First-principles data

r2SCAN+D3(BJ) predicts that C32H34N2O2S2 (P-1) (at 1.5 GPa) has a volume per atom of 8.2 Å³/atom. Experiment gives C32H34N2O2S2 (P-1) at ambient pressure a volume of 9.44 Å³/atom (173 K, diffraction).
DFT (PBEsol) predicts that AcMnTeO6 (P-31m) (remark: not the ground state) has a calculated electronic band gap of 0.00 eV.
PET-OMat-S (machine-learned potential) gives FeAuSb4 (P2/m) a heat of formation of -0.04 eV per atom.
DFT (r2SCAN) predicts that InAl3Sb2As2 (R3m) (remark: doubtful: the gap is so narrow that the bands may be crossed or inverted) has a calculated electronic band gap of 0.11 eV.
DFT (LDA) gives ScTiRu6B (P4/nmm) (remark: doubtful: it includes the strain energy of another functional's geometry) a heat of formation of -0.25 eV per atom.
r2SCAN+rVV10 gives SnMoS2Se2 (Pm) (at 2 GPa) a distance from sulfur to the furthest atom in its first coordination sphere of 2.398 Å and a dilatation ΔV/V of -5.332 %.
DFT (r2SCAN) predicts that SrNiGa3 (I4mm) has a ρ of 6.171 g cm⁻³, a nearest-neighbor distance averaged over all atoms of 2.571 Å, a lattice constant a of 4.294 Å, a c of 10.38 Å and a mean distance between the Ga site and its first-shell neighbors of 2.419 Å.
hybrid DFT (HSE06) gives CdPb4S5 (I4/mmm) a heat of formation of -0.57 eV per atom.
HSE03 predicts that trinickel aluminide (Ni3Al) (Cmmm) has a calculated electronic band gap of 0.00 eV. Experiment gives Ni3Al (Cu3Au type, Pm-3m) a band gap of 0 eV (a metal, no gap).
DFT (r2SCAN) gives Au2Pb (Fd-3m) (-1.5% biaxial strain in the (001) plane) a ρ of 15.47 g cm⁻³, a nearest-neighbor distance averaged over all atoms of 2.967 Å, a d_min(Pb–first shell) of 3.296 Å, a distance from lead to the furthest atom in its first coordination sphere of 3.474 Å and a strain perpendicular to the (001) plane of 2.166 %.
DFT (r2SCAN) predicts that calcium peroxide (CaO2) (I41/amd) has a ρ of 2.377 g cm⁻³, a nearest-neighbor distance averaged over all atoms of 2.025 Å, a lattice constant a of 3.691 Å, a c of 14.78 Å and a shortest interatomic distance involving Ca of 2.168 Å. In experiments on CaO2 (I4/mmm), the density is 3.23 g/cm³.
DFT (r2SCAN) predicts that B2Al2NP3 (P3m1) has a bulk elastic modulus of 136 GPa.
r2SCAN+D3(BJ) predicts that SbS (P63mc) has a volume per atom of 28.1 Å³/atom.
PET-OMAD-S+D3(BJ) (machine-learned potential) predicts that AlPSnS (P3m1) has a G_VRH of 29.49 GPa, a VRH-averaged elastic modulus E of 73.28 GPa, an elastic stiffness c11 of 105.5 GPa, an elastic stiffness c12 of 26.00 GPa, an elastic stiffness c13 of 22.13 GPa and an elastic stiffness c33 of 79.62 GPa.
HSE06+D3 gives CSe2 (P42/mnm) (remark: doubtful: it relaxed to a cell whose proportions differ from the given one's by over 8%) a calculated E_g (direct) of 3.263 eV and an orientationally averaged effective hole mass (harmonic average) of 0.938 m0.
hybrid DFT (HSE06) predicts that PtHgF6 (R-3) (-1.6% uniaxial strain along [0001]) has a calculated electronic band gap of 3.68 eV.
r2SCAN-L gives GeTe2 (P41212) an orientationally averaged effective hole mass (harmonic average) of 0.418 m0.
DFT (PBEsol) gives In4AlGa5As8Bi2 (C2) (+1.5% shear strain between [010] and [100]) an E_strained − E_unstrained of 0.691 meV atom⁻¹ and a shear stress component of 0.559 GPa.
DFT (r2SCAN) gives Zn2Ga3AlIn2 (Immm) a ρ of 6.593 g cm⁻³ and a nearest-neighbor distance averaged over all atoms of 2.933 Å.
DFT (PBEsol) gives PtAl4Sn (P4/mmm) a calculated electronic band gap of 0.00 eV.
DFT (r2SCAN) gives NbVPd6 (P-6m2) a volume per atom of 14.9 Å³/atom.
DFT (LDA) predicts that MgBeZn2O4 (I-42m) has a calculated E_g (direct) of 2.225 eV.
HSE06+D3 predicts that GaAlS3 (Cmc21) (-2.25% biaxial strain in the (010) plane) has a lattice constant a of 3.510 Å, a b lattice parameter of 19.00 Å, a c of 5.725 Å, a ρ of 3.355 g cm⁻³, a nearest-neighbor distance averaged over all atoms of 2.252 Å and a d_min(Al–first shell) of 2.329 Å.
hybrid DFT (HSE06) gives K2NiF4-type calcium orthogermanate (I4/mmm) a lattice constant a of 3.733 Å, a c of 11.72 Å, a ρ of 4.407 g cm⁻³, a nearest-neighbor distance averaged over all atoms of 1.987 Å, a d_min(Ca–first shell) of 2.267 Å and a distance from calcium to the furthest atom in its first coordination sphere of 2.646 Å. Experimentally, it has a = 3.7, c = 11.88 Å (K2NiF4 type, 298 K, X-ray powder diffraction) and a density of 4.42 g/cm³ (K2NiF4 type, 298 K, X-ray density, X-ray powder diffraction).
PET-OMat-S (machine-learned potential) gives Ti4CoNi3Ge4 (I-42m) a G_VRH of 69.23 GPa, a VRH-averaged elastic modulus E of 179.2 GPa, an elastic stiffness c11 of 277.6 GPa, an elastic stiffness c12 of 20.10 GPa, an elastic stiffness c13 of 116.9 GPa and an elastic stiffness c33 of 262.3 GPa.
r2SCAN+D3(BJ) predicts that S (Pnnm) (at 6 GPa) has a volume per atom of 20.0 Å³/atom. As measured, S (Pnnm) at ambient pressure has a volume of 26.05 Å³/atom (diffraction).
OFR2 gives FeGaAl (I4mm) (at 6 GPa) a volume per atom of 12.0 Å³/atom.
DFT (r2SCAN) predicts that MoWB (P4/mbm) has a heat of formation of -0.30 eV per atom.
WC gives ordered Cd0.75Hg0.25Se (Pm-3m) a volume per atom of 22.5 Å³/atom.
DFT (PBEsol) predicts that Fe3Sn (P63/mmc) has a magnetization M of 1.64 μ_B/atom. Experiment gives it a saturation moment per atom of 1.7 μB (single crystal, 2 K, SQUID magnetometry).
DFT (LDA) predicts that C6H12N2S4Sn (C2/c) (remark: doubtful: it relaxed to a cell whose proportions differ from the given one's by over 8%) has a heat of formation of -0.28 eV per atom.
PET-MAD-S 1.6 (machine-learned potential) predicts that ScIr2Ga (Fm-3m) has an aggregate compressional wave velocity V_P of 4.888 km/s, a polycrystalline shear wave velocity of 2.643 km/s and a Debye temperature Θ_D from the average sound velocity of 355.3 K.